{"formula": "NbMnN", "sg": "I41md", "case": "(001) in-plane biaxial strain of +2%", "xc": "GGA-PBEsol", "net magnetization [μB per atom]": 0.00}
{"formula": "LiMg2Mn3O8", "sg": "R3m", "xc": "GGA-PBEsol", "net magnetization [μB per atom]": 0.57}
{"formula": "MnFePt2", "sg": "I-4m2", "case": "uniaxially strained by -0.5% along [001]", "xc": "LDA (VWN)", "net magnetization [μB per atom]": 0.12}
{"formula": "copper metavanadate", "sg": "P-1", "case": "(010) in-plane biaxial strain of -0.75%", "xc": "GGA-PBEsol", "net magnetization [μB per atom]": 0.11}
{"formula": "Fe3Ni3O8", "sg": "Imm2", "xc": "GGA-PBEsol", "remark": "doubtful", "net magnetization [μB per atom]": 0.43}
{"formula": "Mg2FeGaO5", "sg": "Ima2", "xc": "PBE+U", "net magnetization [μB per atom]": 0.00}
{"formula": "Fe2Pt2Ni", "sg": "I4mm", "xc": "revTPSS", "net magnetization [μB per atom]": 1.37}
{"formula": "Eu3Ru6Al2", "sg": "Im-3m", "xc": "PBE+U", "net magnetization [μB per atom]": 2.06}
{"formula": "PbCaRu2O6", "sg": "I-42m", "xc": "LDA", "net magnetization [μB per atom]": 0.21}
{"formula": "HfV6In6", "sg": "Cmmm", "xc": "GGA-PBE", "net magnetization [μB per atom]": 0.00}
{"formula": "MnFe2PdNi2", "sg": "Cm", "case": "+2.4% biaxial strain in (001), no Poisson relaxation", "xc": "GGA-PBEsol", "net magnetization [μB per atom]": 1.74}
{"formula": "Fe4CoPd", "sg": "Pm", "xc": "LDA", "net magnetization [μB per atom]": 2.04}
{"formula": "RbFe4O5F", "sg": "C2/m", "xc": "PBE+U", "net magnetization [μB per atom]": 0.00}
{"formula": "Co2Pd", "sg": "I4/mcm", "case": "in the unit cell of Co2Cu", "xc": "GGA-PBEsol", "net magnetization [μB per atom]": 1.25}
{"formula": "vanadium diselenide", "case": "isolated sheet, +0.5% in-plane biaxial strain", "xc": "GGA-PBE", "remark": "not the ground state; doubtful", "net magnetization [μB per atom]": 0.23}
{"formula": "strontium cobaltite", "sg": "Pm-3m", "case": "in the unit cell of CaCoO3", "xc": "GGA-PBEsol", "remark": "doubtful", "net magnetization [μB per atom]": 0.48, "experiment": "unstrained SrCoO3 (cubic perovskite, Pm-3m): saturation moment per atom = 0.5 μB"}